Q: What does r2SCAN meta-GGA give for Ir3Pt2Al5 (space group P4/mmm) (-2% biaxial strain in the (001) plane)?
A: The cell volume per atom is 13.7 A^3/atom.

Task: estimate the r²SCAN-L result for InSc2CSn (space group P4/mmm).
Answer: cell volume per atom 19.1 A^3/atom

Q: What does BEEF-vdW give for YAgGa (space group C2/m)?
A: The cell volume per atom is 21.7 A^3/atom.

Q: What does vdW-DF-C09 give for NbCu2Al (space group Fm-3m)?
A: The cell volume per atom is 13.8 A^3/atom.

Q: What does DFT-LDA give for ordered GaTe0.5S0.5 (space group P4/mmm) (at 1 GPa)?
A: The cell volume per atom is 20.6 A^3/atom.

Q: What does r2SCAN meta-GGA give for TaRu (space group P4/mmm)?
A: The cell volume per atom is 15.8 A^3/atom.
Experimentally, it has a volume of 15.79 Å³/atom (diffraction).

Task: estimate the r²SCAN+D3(BJ) result for BaP2O4H4 (space group Ccce).
Answer: cell volume per atom 12.9 A^3/atom
In the lab, BaP2O4H4 (Ccce) shows a volume of 13.64 Å³/atom (296 K, diffraction).

Task: estimate the DFT (PBEsol) result for orthorhombic Ti3Sn (-1.5% biaxial strain in the (001) plane).
Answer: cell volume per atom 17.0 A^3/atom

Q: What does DFT (PBEsol) give for NaZrPO5 (space group C2/c) (+1.2% biaxial strain in the (001) plane)?
A: The cell volume per atom is 13.0 A^3/atom.

Q: What does HSE06+D3 give for C15H10O2 (space group P-1)?
A: The cell volume per atom is 9.5 A^3/atom.
In experiments on it, the volume is 9.78 Å³/atom (296 K, diffraction).

Task: estimate the MACE-MPA-0 (machine-learned potential) result for PrFeSiGe (space group Amm2).
Answer: cell volume per atom 18.4 A^3/atom

Task: estimate the SevenNet-l3i5 (machine-learned potential) result for La6FeCoSn2 (space group I4mm) (-3% uniaxial strain along [100]) (remark: doubtful).
Answer: cell volume per atom 30.9 A^3/atom

Task: estimate the DFT-LDA result for Ti3SnC (space group Pm-3m).
Answer: cell volume per atom 14.5 A^3/atom

Task: estimate the PET-OMAD-S (machine-learned potential) result for ScInGaAlAs4 (space group Pm) (at 0.5 GPa).
Answer: cell volume per atom 25.1 A^3/atom

Q: What does SevenNet-l3i5 (machine-learned potential) give for MgZn2O3 (space group I-4m2)?
A: The cell volume per atom is 12.3 A^3/atom.

Task: estimate the SevenNet-0 (machine-learned potential) result for SrMn7O12 (space group Im-3) (-1% biaxial strain in the (001) plane).
Answer: cell volume per atom 10.6 A^3/atom

Task: estimate the r2SCAN meta-GGA result for Ti3Ru2Fe (space group P4/mmm) (at 12 GPa).
Answer: cell volume per atom 13.3 A^3/atom

Q: What does DFT (PBEsol) give for AgPS (space group Pnma) (at 1.5 GPa)?
A: The cell volume per atom is 19.6 A^3/atom.

Task: estimate the r2SCAN meta-GGA result for Li4HgP2 (space group R-3m).
Answer: cell volume per atom 18.9 A^3/atom

Task: estimate the DFT (PBEsol) result for ZrGaNi6 (space group P4/mmm).
Answer: cell volume per atom 11.8 A^3/atom

Task: estimate the rVV10 result for C10H6O2 (space group P-1).
Answer: cell volume per atom 9.7 A^3/atom

Task: estimate the r2SCAN meta-GGA result for TiTa (space group Pmmn).
Answer: cell volume per atom 17.6 A^3/atom

Q: What does PET-OMat-S (machine-learned potential) give for Ta8Ru3Zn (space group P4/mmm)?
A: The cell volume per atom is 16.8 A^3/atom.

Q: What does r2SCAN meta-GGA give for HgB2GeO6 (space group R-3) (-1.5% biaxial strain in the (11-20) plane)?
A: The cell volume per atom is 9.9 A^3/atom.